{"compound": "LiZnPS4", "space_group": "I-4", "method": "r2SCAN", "mean atomic volume [Å^3/atom]": 21.4, "observed": "volume = 20.96 Å³/atom (diffraction)"}
{"compound": "K3(NO2)2I", "space_group": "C2/m", "method": "r2SCAN", "mean atomic volume [Å^3/atom]": 23.6}
{"compound": "BiOBrCl2", "space_group": "C2/m", "method": "r²SCAN+rVV10", "mean atomic volume [Å^3/atom]": 23.7}
{"compound": "SbAsO4", "space_group": "Pnma", "method": "HSE06", "mean atomic volume [Å^3/atom]": 18.3, "observed": "SbAsO4 (P21/m): volume = 14.65 Å³/atom (diffraction)"}
{"compound": "strontium magnesium molybdenum nitride (SrMg2MoN4)", "space_group": "I-42m", "method": "r2SCAN", "mean atomic volume [Å^3/atom]": 13.8}
{"compound": "LiBaAuBiP", "space_group": "P4/nmm", "method": "PBE", "mean atomic volume [Å^3/atom]": 25.0}
{"compound": "potassium vanadium fluoride (K5V3F20)", "space_group": "C2/m", "method": "r²SCAN+rVV10", "mean atomic volume [Å^3/atom]": 14.7}
{"compound": "ordered PdIn0.5Al0.5", "space_group": "P4/mmm", "method": "r2SCAN", "mean atomic volume [Å^3/atom]": 15.8}
{"compound": "cubic elpasolite Cs2KYF6", "method": "HSE06", "mean atomic volume [Å^3/atom]": 21.6, "observed": "volume = 21.06 Å³/atom (diffraction)"}
{"compound": "Al2SbP", "space_group": "I-42d", "method": "r²SCAN+rVV10", "mean atomic volume [Å^3/atom]": 24.4}
{"compound": "Th-In compound Th3In2", "space_group": "P4/mbm", "method": "r2SCAN", "mean atomic volume [Å^3/atom]": 30.9}
{"compound": "half-Heusler LiMgSb", "method": "r2SCAN", "mean atomic volume [Å^3/atom]": 24.3}
{"compound": "ordered K0.5Na0.5BO2", "space_group": "R3", "method": "r2SCAN", "mean atomic volume [Å^3/atom]": 12.6}
{"compound": "PbY2Br4Cl4", "space_group": "C2/m", "method": "rev-vdW-DF2", "mean atomic volume [Å^3/atom]": 32.5}
{"compound": "potassium sodium lutetium fluoride (KNaLuF5)", "space_group": "C2/m", "method": "r²SCAN+rVV10", "mean atomic volume [Å^3/atom]": 14.8}
{"compound": "barium lanthanum fluoride (BaLaF5)", "space_group": "R3m", "method": "r2SCAN", "mean atomic volume [Å^3/atom]": 15.3}